DFT results

Calculations on hexagonal close-packed zirconium with PET-OMat, Reuss's bound at 300 K, on a structure that the potential relaxed and DFT didn't yield a bulk modulus K of 87 GPa. When Zr (P63/mmc) is measured, the bulk modulus is 89.8 GPa (hcp, polycrystal, 298 K). With revPBE+D3, we obtain for tungsten tetrachloride [C2/m, monoclinic] a lattice parameter a of 11.615 Å, a lattice constant b of 6.448 Å, a unit cell dimension c of 8.133 Å and an angle between the a and c axes of 131.70 degrees. As measured, WCl4 (C2/m) has a = 11.782, b = 6.475, c = 8.062 Å (single crystal, single-crystal X-ray diffraction, on the paper's own axes). With PBE0, we obtain for fcc copper a lattice parameter a of 3.630 Å. Experiment gives Cu (Fm-3m) a = 3.615 Å (fcc, precise measurement). With HSE06, we obtain for disodium octaborate [P2_1/c, monoclinic] a calculated minimum direct energy gap of 7.20 eV. With LAK, we obtain for Pb4B2O10S [P2_1/c, monoclinic] (r2SCAN-optimized structure) a calculated minimum direct energy gap of 3.73 eV. In the lab, it shows a band gap of 4.03 eV (monoclinic). Calculations on yttrium disilicide [P6/mmm, hexagonal] with LDA yield a ΔE_f of -0.63 eV/atom. With r2SCAN0, we obtain for HoN [Fm-3m] (remark: 4f levels left out) a calculated minimum direct energy gap of 2.27 eV. Experimentally, HoN (Fm-3m) has a smallest direct gap of 1.48 eV (film, optical spectroscopy). Calculations on cadmium indium sulfide [Fd-3m, cubic] with r2SCAN yield a ΔE_f of -0.81 eV/atom.